{"formula": "BaAuAgGe2", "sg": "I-4m2", "case": "(100) face, slab thickness = 9.1 Å", "xc": "HSE06 hybrid DFT", "DOS within ~0.2 eV of E_F [states/eV per atom]": 0.360}
{"formula": "Ca3Mg2In3", "sg": "Immm", "xc": "r2SCAN meta-GGA", "atomic volume [Å^3/atom]": 26.4}
{"formula": "ErFe2Si2", "sg": "I4/mmm", "case": "(100) surface, 7.8 Å film", "xc": "MACE-MPA-0 (machine-learned potential)", "surface energy [J m-2]": 2.06}
{"formula": "Pb4Cd2TeSe5", "sg": "C2", "xc": "PET-MAD-S 1.6 (machine-learned potential)", "atomic volume [Å^3/atom]": 28.3}
{"formula": "In3P2Sb", "sg": "Cm", "case": "Pb substituting for In (site 6 of 6), 1 in 18", "xc": "SevenNet-0 (machine-learned potential)", "ΔE_sub [eV]": 0.71}
{"formula": "KNa3OBr2", "sg": "Immm", "xc": "DFT (PBEsol)", "m_e* [m_e]": 0.33}
{"formula": "CaCuBi", "sg": "F-43m", "case": "(110) face, slab thickness = 7.0 Å", "xc": "optB88-vdW", "remark": "doubtful: it includes the strain energy of another functional's geometry", "surface energy [J m-2]": 0.82}
{"formula": "ZrNi5B2", "sg": "Immm", "xc": "r2SCAN meta-GGA", "a-axis length [angstrom]": 3.387, "b-axis lattice constant [angstrom]": 6.099, "c-axis length [angstrom]": 8.082, "calculated density [g/cm^3]": 8.082, "⟨d_NN⟩ [angstrom]": 2.098, "shortest nearest-neighbor distance [angstrom]": 2.009}
{"formula": "Sc4Ga2O", "case": "(100) film, ~8 Å thick, indexed on the ordered crystal's axes, outermost Sc replaced by Lu", "xc": "optB88-vdW", "vacuum work function [eV]": 2.80}
{"formula": "MgZn5STe4Se", "sg": "Pm", "xc": "DFT-LDA", "remark": "doubtful: it includes the strain energy of another functional's geometry", "ΔE_f [eV/atom]": -0.44}
{"formula": "Pt5SSe9", "sg": "P3m1", "case": "neutral Se self-interstitial (Se_i), 45-atom cell, chemical potentials of the pure elements", "xc": "optB88-vdW", "remark": "doubtful: it includes the strain energy of another functional's geometry", "defect formation energy [eV]": 2.42}
{"formula": "Hf3TiS4Se4", "case": "P-on-S substitution (PS) (site 4 of 4) in a sheet, 1 out of 12", "xc": "DFT (PBEsol)", "calculated energy gap between occupied and unoccupied states [eV]": 0.000}
{"formula": "AlBN2", "sg": "P3m1", "case": "Ge-on-B substitution (GeB), 1 out of 9", "xc": "DFT-LDA", "remark": "doubtful: the moment doesn't fit the electron count, so bands are partly filled on this k-mesh", "net spin magnetisation per cell [μ_B]": 0.781, "maximum local spin moment [μ_B]": 0.097}
{"formula": "CuTeSe", "sg": "P213", "case": "(001) face, slab thickness = 6.3 Å", "xc": "DFT (PBEsol)", "DOS within ~0.2 eV of E_F [states/eV per atom]": 0.748}
{"formula": "ZnO", "sg": "R3m", "case": "(11-20) surface, 6.4 Å film", "xc": "DFT-LDA", "ionization energy [eV]": 5.98, "lab value": "ZnO (P63mc): ionisation energy 8 eV (approximate)"}
{"formula": "Zr3Ir", "sg": "Pm-3n", "xc": "PET-OMat-S (machine-learned potential)", "atomic volume [Å^3/atom]": 19.9, "lab value": "Zr3Ir (I-42m): volume 20.59 Å³/atom (diffraction)"}
{"formula": "In5P2Sb3", "case": "(010) film, thickness t ≈ 9 Å (ordered-cell indices)", "xc": "r2SCAN meta-GGA", "DOS within ~0.2 eV of E_F [states/eV per atom]": 0.529}
{"formula": "WAu2", "sg": "Cmcm", "xc": "r2SCAN meta-GGA", "a-axis length [angstrom]": 8.469, "b-axis lattice constant [angstrom]": 4.999, "c-axis length [angstrom]": 4.746, "calculated density [g/cm^3]": 19.10, "⟨d_NN⟩ [angstrom]": 2.756, "mean W–neighbor distance (12 nearest neighbors) [angstrom]": 2.863}
{"formula": "Cu2InBS4", "sg": "I-4", "case": "As substituting for S, 1 in 20", "xc": "BEEF-vdW", "net spin magnetisation per cell [μ_B]": 0.995, "maximum local spin moment [μ_B]": 0.155}
{"formula": "InGa2NAs2", "sg": "Imm2", "case": "Si-on-Ga substitution (SiGa) (next to 4 As), dopant: Si, 10%", "xc": "r2SCAN meta-GGA", "DOS within ~0.4 eV of E_F [states/eV per atom]": 0.119}
{"formula": "BaZrO3", "sg": "Imma", "case": "Bi substituting for Zr, 1 in 8", "xc": "r2SCAN meta-GGA", "remark": "doubtful", "ΔE_sub [eV]": 8.81}
{"formula": "Pt2Al3", "sg": "P-3m1", "case": "Zn substituting for Pt, 8.33% Zn", "xc": "DFT-LDA", "DOS within ~0.4 eV of E_F [states/eV per atom]": 0.188}
{"formula": "SrZn2Al2", "sg": "I4/mmm", "case": "(100) surface, 4.2 Å film", "xc": "DFT (PBEsol)", "remark": "doubtful", "DOS within ~0.2 eV of E_F [states/eV per atom]": 0.759}
{"formula": "Mg2Au2Ag", "sg": "P4/mbm", "case": "(100) surface, 11.2 Å film", "xc": "DFT (PBEsol)", "vacuum work function [eV]": 3.97}